Calculated properties

* Ca5CAs2 in P21/c: r2SCAN meta-GGA volume 25 Å3/atom
* LaInO3 in C2/m: r2SCAN meta-GGA volume 17 Å3/atom; vs measured: LaInO3 (Pnma): volume = 13.97 Å³/atom (295 K, diffraction)
* ZrNbMoS5 in P1, triclinic: r2SCAN+rVV10 volume 19 Å3/atom
* Mn2InTiTe5 in P3, trigonal: r2SCAN+rVV10 volume 31 Å3/atom
* AgZn3ScSe5 in C2221: r2SCAN+rVV10 volume 24 Å3/atom
* La4Zn5P in P-3m1, trigonal: r2SCAN meta-GGA volume 26 Å3/atom
* Ru3Si in P21/m: r2SCAN meta-GGA volume 13 Å3/atom
* Li2MgAs2 in C2/m, monoclinic: r2SCAN+rVV10 volume 17 Å3/atom
* MnHf2TaN5 in Cmc21: r2SCAN meta-GGA volume 11 Å3/atom
* ThVO4 in I4_1/amd, tetragonal: HSE06 hybrid DFT volume 14 Å3/atom
* CoGaSb2 in Pm, monoclinic: r2SCAN+rVV10 volume 23 Å3/atom
* KAg3Te2 in C2/m: r2SCAN+rVV10 volume 27 Å3/atom; vs measured: volume = 27.66 Å³/atom (diffraction)
* AlHfVO6 in P2_1/c, monoclinic: r2SCAN meta-GGA volume 10 Å3/atom
* Fe2PdAl3 in Pmmm, orthorhombic: r2SCAN meta-GGA volume 13 Å3/atom
* TcMn4OsZn2C in Pmmm: r2SCAN meta-GGA volume 13 Å3/atom
* Ge2SbTe2 in R-3m: vdW-DF3-opt2 volume 28 Å3/atom